Simulation summary

Q: What does PET-OMat-S (machine-learned potential) give for Zr2TaVN2 in #99?
A: The energy of formation is -1.22 eV/atom.

Q: What does DFT-HSE06 give for HgAsP in #57 (2 + 2 superlattice) (remark: doubtful: it includes the strain energy of another functional's geometry)?
A: The energy of formation is 0.07 eV/atom.

Task: estimate the LAK result for In2Se2TeS in #8 (1 + 1 superlattice) (remark: doubtful: it includes the strain energy of another functional's geometry).
Answer: energy of formation -0.46 eV/atom

Task: estimate the DFT-PBEsol result for BaLi2O2 in I41/amd.
Answer: energy of formation -1.99 eV/atom

Task: estimate the DFT (LDA) result for L12 TiCo3 in Pm-3m (remark: doubtful).
Answer: energy of formation -0.36 eV/atom

Q: What does rev-vdW-DF2 give for BaCa2Zn2Cd2 in #166 (remark: doubtful: it includes the strain energy of another functional's geometry)?
A: The energy of formation is -0.24 eV/atom.

Q: What does PET-MAD-S 1.6 (machine-learned potential) give for CsRbAgCuTe2 in P-6m2 (2 + 2 superlattice)?
A: The energy of formation is -0.73 eV/atom.

Task: estimate the DFT-r2SCAN result for Zr4MnFeZn2 in #123 (1 + 1 superlattice).
Answer: energy of formation -0.14 eV/atom

Q: What does MS-PBEl give for Y3PTe2 in #164 (remark: doubtful: it includes the strain energy of another functional's geometry)?
A: The energy of formation is -1.55 eV/atom.

Task: estimate the DFT-r2SCAN result for YBiO3 in P3m1 (1 + 1 superlattice).
Answer: energy of formation -2.54 eV/atom

Q: What does WC give for RhSn2 in Cmce (remark: doubtful: it includes the strain energy of another functional's geometry)?
A: The energy of formation is -0.41 eV/atom.

Q: What does DFT (LDA) give for LaZnAl2Ge in #107 (remark: doubtful: it includes the strain energy of another functional's geometry)?
A: The energy of formation is -0.48 eV/atom.

Q: What does DFT-PBEsol give for Lu4Sb2BiAs in #166 (1 + 1 superlattice)?
A: The energy of formation is -1.05 eV/atom.

Q: What does rSCAN give for NbIr3 in #194 (remark: doubtful: it includes the strain energy of another functional's geometry)?
A: The energy of formation is -0.65 eV/atom.

Q: What does vdW-DF3-opt1 give for ZrTaV4 in F-43m (1 + 1 superlattice)?
A: The energy of formation is -0.01 eV/atom.

Task: estimate the SevenNet-l3i5 (machine-learned potential) result for Fe2Co2Ni3Pd3 in #7 (2 + 2 superlattice).
Answer: energy of formation 0.09 eV/atom

Q: What does DFT-r2SCAN give for HfNbCr4 in #216?
A: The energy of formation is 0.10 eV/atom.

Task: estimate the DFT-PBEsol result for BaSrAu2P2 in #25 (2 + 2 superlattice).
Answer: energy of formation -0.86 eV/atom

Q: What does DFT-HSE06 give for TiPtIn in #194 (remark: doubtful: it includes the strain energy of another functional's geometry)?
A: The energy of formation is -0.69 eV/atom.

Task: estimate the DFT-r2SCAN result for Heusler Co2MnGa in #225 (remark: doubtful: it includes the strain energy of another functional's geometry).
Answer: energy of formation -0.25 eV/atom
In the lab, it shows a formation enthalpy of -120 kJ/mol (powder, 298 K, high-temperature direct synthesis calorimetry).

Q: What does DFT-r2SCAN give for L12 Pt3Pb in #221?
A: The energy of formation is -0.12 eV/atom.

Task: estimate the DFT-HSE06 result for LuScMn2Ru2Ge4 in C222 (remark: doubtful: it includes the strain energy of another functional's geometry).
Answer: energy of formation -0.57 eV/atom

Q: What does MS-B86bl give for Hf4Ga2BC in #160 (1 + 1 superlattice) (remark: doubtful: it includes the strain energy of another functional's geometry)?
A: The energy of formation is -0.59 eV/atom.

Task: estimate the DFT-PBEsol result for In2TeSe in R3m.
Answer: energy of formation -0.34 eV/atom

Q: What does TPSS give for Ti3Ni in #223 (remark: doubtful: it includes the strain energy of another functional's geometry)?
A: The energy of formation is -0.18 eV/atom.

Q: What does DFT-r2SCAN give for V3Ru in #63?
A: The energy of formation is -0.34 eV/atom.

Task: estimate the DFT-PBEsol result for HfTiC in #160 (1 + 1 superlattice).
Answer: energy of formation -0.71 eV/atom

Q: What does DFT-PBEsol give for CaSn2Se3 in #164?
A: The energy of formation is -0.94 eV/atom.

Q: What does DFT-PBEsol give for Zr4TaWAu2 in Pmma (2 + 2 superlattice)?
A: The energy of formation is -0.28 eV/atom.

Q: What does RPA@r2SCAN give for GaVO4 in I-4?
A: The energy of formation is -2.14 eV/atom.

Q: What does r2SCAN-L give for HfTiGe in #125 (2 + 2 superlattice) (remark: doubtful: it includes the strain energy of another functional's geometry)?
A: The energy of formation is -0.56 eV/atom.

Task: estimate the DFT-r2SCAN result for SrLiCuO2 in #115 (2 + 2 superlattice).
Answer: energy of formation -1.89 eV/atom